Computed values

Within DFT-PBE, GaCoSr (space group Pbcm) is found to have an atomic volume of 21.1 Å^3/atom. Within DFT (r2SCAN), a two-dimensional (2D) nanosheet of GeO is found to have a conduction band minimum below the vacuum level of 3.25 eV. Within DFT-PBEsol, AlB2-type HfB₂ (+2.4% biaxial strain in the (0001) plane) (remark: without LO-TO splitting) is found to have a maximum zone-center phonon frequency (no LO-TO splitting) of 734 cm⁻¹. Within DFT-PBE, CaHgZn2S4 (space group P3m1) is found to have a formation energy of -0.84 eV atom⁻¹. Nb3Mo3AgAl (space group Pmm2) (+2.4% uniaxial strain along [010], other dimensions held) was studied in PET-OMat-S (machine-learned potential), where its energy relative to the unstrained structure equals 7.736 meV per atom and its uniaxial tensile stress (negative in compression) equals 5.849 GPa. MoWS₂Se₂ (space group P6̄m2) was studied in PBE+D3(BJ) (remark: without LO-TO splitting), where its maximum zone-center phonon frequency (no LO-TO splitting) equals 455 cm⁻¹. As measured, AlAs (F-43m) has a shear modulus of 42.4 GPa and a Young's modulus of 116 GPa. WZ AlAs was studied in DFT (r2SCAN), where its Hill-averaged shear modulus GH equals 43.76 GPa, its VRH-averaged elastic modulus E equals 110.1 GPa, its stiffness matrix element C11 equals 140.2 GPa, its stiffness matrix element C12 equals 50.95 GPa and its stiffness matrix element C13 equals 34.76 GPa. Within GLLB-SC, ordered AlSb₀.₇₅P₀.₂₅ (space group P4̄3m) (+3% uniaxial strain along [111]) is found to have an orientationally averaged effective hole mass (harmonic average) of 0.239 m_e. In experiments on unstrained MoB (I41/amd), the volume is 10.23 Å³/atom (diffraction). tetragonal MoB (+2% uniaxial strain along [110]) was studied in PET-MAD-S 1.6 (machine-learned potential), where its atomic volume equals 10.4 Å^3/atom. A two-dimensional (2D) nanosheet of MoPtSeTe₃ was studied in DFT (r2SCAN), where its calculated band gap equals 0.00 eV. Within PW91, Ni₂Co₂RuSi₁₀ (space group I4mm) (-1.5% biaxial strain in the (001) plane) is found to have a N(E) within ~0.4 eV of EF of 0.284 states/eV per atom. Hf₂S (space group P6₃/mmc) was studied in DFT-PBE (remark: doubtful: the average over energy may be far from the value at the Fermi level itself, and can even change the other way), where its N(E) within ~0.2 eV of EF equals 0.402 states/eV per atom. MnSb2Se4 (space group C2/m) (spins alternating (001) planes) was studied in rVV10, where its magnetic moment per atom equals 0.00 Bohr magnetons per atom. WZr₄C₅ (space group R3̄m) (+1.5% uniaxial strain along [0001]) was studied in MACE-MPA-0 (machine-learned potential), where its energy relative to the unstrained structure equals 3.914 meV per atom and its uniaxial tensile stress (negative in compression) equals 6.567 GPa. Ga₂Fe (space group P4/mmm) was studied in DFT (r2SCAN) (remark: doubtful: it includes the strain energy of another functional's geometry), where its formation energy equals -0.09 eV atom⁻¹. Within HSE06@PBE, ordered Mg₀.₃₇₅Zn₀.₆₂₅O (space group P3m1) (+3% uniaxial strain along [1-100]) is found to have a calculated band gap of 2.85 eV.